Calculated properties

Within HSE12, LaYBC2(100) surface (I4mm) (11.2 Å film) is found to have a calculated VBM–CBM gap of 0.00 eV.
Ba2Cu2S3O (Fmmm) was studied in HSE12s, where its calculated VBM–CBM gap equals 0.00 eV.
Within HSE06, KFeAgF6(100) surface (C2) (5.9 Å film) is found to have a calculated VBM–CBM gap of 3.09 eV.
When CaAlSi (P-6m2) is measured, the band gap is 0 eV (a metal, no gap). CaAlSi (I41md) was studied in MVS, where its calculated VBM–CBM gap equals 0.00 eV.
La2Mn2CGe2(010) surface (C2/m) (10.2 Å film) was studied in SOGGA (remark: doubtful), where its calculated VBM–CBM gap equals 0.00 eV.
ordered AgCNTe0.75S0.25 (Pm) was studied in HSE06, where its calculated VBM–CBM gap equals 2.71 eV.
Within MS0, Mg3Hf2 (R-3m) is found to have a calculated VBM–CBM gap of 0.00 eV.
AgBiW2O8 (C2/m) was studied in r²SCAN, where its calculated VBM–CBM gap equals 2.83 eV.
Within r2SCAN+D3(BJ), ReMoVSe5Te (Cm) is found to have a calculated VBM–CBM gap of 0.65 eV.
A (100)-cut slab of TaGeSb (about 7 Å thick (on the ordered crystal's own axes)) was studied in HSE06, where its calculated VBM–CBM gap equals 0.00 eV.
Within HSE06, TiPd2Au4(100) surface (C2/m) (9.0 Å film) is found to have a calculated VBM–CBM gap of 0.00 eV.
AgPb2ClBr4(100) surface (C2/m) (17.8 Å film) was studied in HSE12, where its calculated VBM–CBM gap equals 3.37 eV.
Within HISS, TaPd3 (Pmmn) is found to have a calculated VBM–CBM gap of 0.00 eV.
Within rev-vdW-DF2, BaAuSbSe3 (P21/m) is found to have a calculated VBM–CBM gap of 0.00 eV.
In the lab, Ni3Sn4 (C2/m) shows a band gap of 0 eV (metallic, no gap). Within optB86b-vdW, Ni3Sn4 (R-3m) is found to have a calculated VBM–CBM gap of 0.00 eV.
Within r²SCAN, Au2SnSb(11-20) surface (R-3m) (8.1 Å film) is found to have a calculated VBM–CBM gap of 0.00 eV.